Calculated properties

Experimentally, SrHfO3 (Pnma) has a density of 7.6 g/cm³ (orthorhombic perovskite). Experimentally, SrHfO3 (Pnma) has a band gap of 6.1 eV (film, spectroscopic ellipsometry). At the HSE level, SrHfO3 in Pnma shows a theoretical smallest direct band-gap energy E_g,dir of 5.86 eV, a crystallographic density D_x of 7.64 g/cm³ and an energy above the convex hull of competing phases of -46 meV atom⁻¹.